First-principles data

When Li₃V₂O₅ (P1̄) is calculated with r²SCAN+U, the mean atomic volume is 8.6 Å3/atom.

We ran DFT-PBE on TaRu₃C (Pm3̄m) and found that its mean atomic volume is 13.2 Å3/atom.

When Cs₂RbCaF₅ (Pmm2) is calculated with DFT (r2SCAN), the mean atomic volume is 22.3 Å3/atom.

When SrHfS₄ (P4₂/mmc) is calculated with r²SCAN+rVV10, the mean atomic volume is 21.3 Å3/atom.

When Pb₂CuNbO₅ (Cmm2) is calculated with DFT (r2SCAN), the mean atomic volume is 15.7 Å3/atom.

When La₂B₇C (P4bm) (treated as non-magnetic) is calculated with DFT-PBE, the mean atomic volume is 10.8 Å3/atom.

We ran DFT (r2SCAN) on C15 YbIr₂ and found that its mean atomic volume is 17.6 Å3/atom. When YbIr2 (Fd-3m) is measured, the volume is 17.42 Å³/atom (diffraction).

When Nb₂AsTe₂ (R3̄m) is calculated with r²SCAN+rVV10, the mean atomic volume is 23.6 Å3/atom.

We ran r²SCAN+rVV10 on CsWOF5 (Imm2) and found that its mean atomic volume is 22.9 Å3/atom.

We ran PBE+U on Pb2Fe2O5 (I-4m2) and found that its mean atomic volume is 17.3 Å3/atom.

When Ti₂Mo (I4/mmm) is calculated with DFT (r2SCAN), the mean atomic volume is 16.5 Å3/atom.

When NaOH·H₂O (Pmm2) is calculated with r²SCAN+rVV10, the mean atomic volume is 8.6 Å3/atom.

When Sc₃Ni₂GaAl₃ (P6̄) is calculated with DFT (r2SCAN), the mean atomic volume is 16.4 Å3/atom.

When Na₂FeScS₄ (P2/m) is calculated with DFT (r2SCAN), the mean atomic volume is 19.3 Å3/atom.

We ran r²SCAN+U on Rb₂GaTiCl₆ (C2/m) and found that its mean atomic volume is 32.4 Å3/atom.

We ran DFT (r2SCAN) on MnHf3N3 (P4/mmm) and found that its mean atomic volume is 11.9 Å3/atom.

When Lu₂CI₂ (P3̄m1) is calculated with r²SCAN+rVV10, the mean atomic volume is 25.2 Å3/atom.

We ran r²SCAN+U+rVV10 on MnGeO3 (C2/c) and found that its mean atomic volume is 11.8 Å3/atom. As measured, MnGeO3 (Pbca) has a volume of 12.07 Å³/atom (diffraction).

We ran r²SCAN+rVV10 on Si2CNF (Pca21) and found that its mean atomic volume is 11.4 Å3/atom.

We ran r²SCAN+rVV10 on BaCN₂ (I4/mcm) and found that its mean atomic volume is 16.1 Å3/atom.

When AcPdGe₃ (I4mm) is calculated with DFT (r2SCAN), the mean atomic volume is 21.2 Å3/atom.

We ran DFT-PBE on KEuO₂ (I4̄2d) and found that its mean atomic volume is 21.6 Å3/atom.

When PtP (P6₃/mmc) is calculated with DFT-PBE, the mean atomic volume is 16.1 Å3/atom.

When TiTcSi2 (Pmc21) is calculated with DFT (r2SCAN), the mean atomic volume is 13.8 Å3/atom.